Sc4Se3Si (P2/c) / r2SCAN meta-GGA / volume 21 Å³/atom
AlAu6Y2 (P-3m1) / r2SCAN meta-GGA / volume 20 Å³/atom
In2Te4TlU (P2/m) / r2SCAN+rVV10 / volume 34 Å³/atom
Ca4Cu (C2/m) / r2SCAN meta-GGA / volume 35 Å³/atom
MgP6Sc5 (C2/m) / r2SCAN meta-GGA / volume 19 Å³/atom
V6MoFe (P4/mmm) / r2SCAN meta-GGA / volume 13 Å³/atom
NbAuGaAl (Pmmm) / r2SCAN meta-GGA / volume 16 Å³/atom
CsK2O4Rh (I-42m) / r2SCAN meta-GGA / volume 21 Å³/atom
Mg2Sb (C2/m) / r2SCAN meta-GGA / volume 24 Å³/atom
As3Co4In (Imm2) / r2SCAN meta-GGA / volume 14 Å³/atom
HfPd6V (P4/mmm) / r2SCAN meta-GGA / volume 15 Å³/atom
Al4Ca3Cu (Pmmn) / r2SCAN meta-GGA / volume 24 Å³/atom
Ag9Au2Zn (P4/mmm) / r2SCAN meta-GGA / volume 17 Å³/atom
F6KLiSe (P312) / r2SCAN meta-GGA / volume 15 Å³/atom
Mn3Rh3Se8 (R-3m) / r2SCAN meta-GGA / volume 21 Å³/atom
Gd4C2Br3 (Pnma) / r2SCAN meta-GGA / volume 23 Å³/atom; vs measured: volume 22.88 Å³/atom (diffraction)
Cs3HoNd2O6 (C2/m) / r2SCAN meta-GGA / volume 20 Å³/atom
CaMgZn (Pbcm) / r2SCAN meta-GGA / volume 25 Å³/atom
Er4OsBr4 (C2/c) / r2SCAN+rVV10 / volume 27 Å³/atom
AuCLa2Mn (P4/mmm) / r2SCAN meta-GGA / volume 22 Å³/atom
PdPt9Zr2 (P4/mmm) / r2SCAN meta-GGA / volume 16 Å³/atom
MgPt6Sb (P4/mmm) / r2SCAN meta-GGA / volume 16 Å³/atom
AlZr (Pbcm) / r2SCAN meta-GGA / volume 20 Å³/atom
Li3S8Sc3Ti (R-3m) / r2SCAN meta-GGA / volume 19 Å³/atom